Calculated properties

HSE06+D3(BJ) run on Hf1 Pt1 S1 Se3 [Pm] finished: calculated direct gap Eg,dir = 1.125 eV, harmonic mean of the directional hole effective masses = 0.442 m0
PBEsol+D3 run on S1 Zn1 [P3m1] finished: calculated direct gap Eg,dir = 2.261 eV; vs lab value: S1 Zn1 (zincblende, F-43m): band gap = 3.54 eV (300 K, direct)
AM05 run on K2BiO3F [I4mm], on the lattice of K2NbO3F finished: calculated direct gap Eg,dir = 0.735 eV
PBEsol0+SOC run on Be1 S5 Zn4 [I-4m2] finished: calculated direct gap Eg,dir = 4.284 eV
hybrid DFT (HSE06) run on Ge1 Hf1 O4 [C2221] finished: calculated direct gap Eg,dir = 6.214 eV
PBEsol+D3(BJ) run on Cs1 Rb1 S1 [R-3m] finished: calculated direct gap Eg,dir = 2.441 eV
HSEsol run on rutile HfO2 [P42/mnm], under biaxial strain of +2% in the (001) plane finished: calculated direct gap Eg,dir = 5.339 eV; vs lab value: unstrained HfO2 (monoclinic, P21/c): smallest direct gap = 5.61 eV (powder, 300 K, diffuse reflectance)
hybrid DFT (HSE06) run on ordered BaHf0.75Ti0.25O3 [Amm2] finished: calculated direct gap Eg,dir = 4.760 eV
CAM-B3LYP run on Ge1 Pb2 Te3 [P-3m1] finished: calculated direct gap Eg,dir = 3.337 eV
BLYP run on Al5PAs3Sb [Imm2] finished: calculated direct gap Eg,dir = 1.108 eV
DFT (PBEsol) run on As1 Co2 S2 Sb1 [P21] finished: calculated direct gap Eg,dir = 0.576 eV
hybrid DFT (HSE06) run on Al2 B2 Ga1 P5 [R3m] finished: calculated direct gap Eg,dir = 1.717 eV
DD-r2SCANH run on ordered Cs0.5K0.5TlO [Cm] finished: calculated direct gap Eg,dir = 3.230 eV
HSE06+D3 run on In1 S3 Si1 [P-31m], under biaxial strain of +0.5% in the (0001) plane finished: calculated direct gap Eg,dir = 2.973 eV, strain energy Es = 0.496 meV/atom, ⟨σ∥⟩ (tension positive) = 0.800 GPa
DFT (PBEsol) run on Al2 B1 Ga1 N4 [I-42m] finished: calculated direct gap Eg,dir = 2.980 eV
DFT-LDA run on Ge1 Si5 [P3m1], under biaxial strain of -0.75% in the (0001) plane finished: calculated direct gap Eg,dir = 1.496 eV